With PET-OMat-S+D3(BJ) (machine-learned potential), we obtain for AlS2 in #2 (remark: doubtful: it relaxed to a cell whose proportions differ from the given one's by over 8%) an average volume per atom of 21 Å³/atom. Calculations on K4ThS4 in #12 with DFT (PBEsol) yield an average volume per atom of 32 Å³/atom. With HISS, we obtain for CoAg7 in #139 an average volume per atom of 17 Å³/atom. With r2SCAN meta-GGA, we obtain for In2B3As3Sb2 in #44 an average volume per atom of 21 Å³/atom. Calculations on Ba3Sr5Ti8O24 in #123 (biaxially strained by -1.5% in the (110) plane) with rigid-ion Morse (force field) yield an average volume per atom of 12 Å³/atom. Calculations on Mg5Se4Te in #87 with r2SCAN meta-GGA yield an average volume per atom of 22 Å³/atom. Measurements on unstrained CsO2 (I4/mmm) find a volume of 24.55 Å³/atom (diffraction). Calculations on tetragonal CsO2 in #139 (biaxially strained by +2.4% in the (001) plane) with optB88-vdW yield an average volume per atom of 24 Å³/atom. With r2SCAN meta-GGA, we obtain for Ta5Fe in #65 (spins antiparallel between neighbouring (110) planes) an average volume per atom of 17 Å³/atom. Calculations on Hf2TiGeO8 in Cmmm with vdW-DF yield an average volume per atom of 12 Å³/atom. Experimentally, Nb (Im-3m) has a volume of 17.98 Å³/atom (diffraction). Calculations on hcp Nb with TM yield an average volume per atom of 18 Å³/atom. With DFT (PBEsol), we obtain for LiCaFeO3 in #5 (remark: doubtful: it relaxed to a cell whose proportions differ from the given one's by over 8%) an average volume per atom of 11 Å³/atom. With r2SCAN meta-GGA, we obtain for Au6InSb in #139 an average volume per atom of 19 Å³/atom.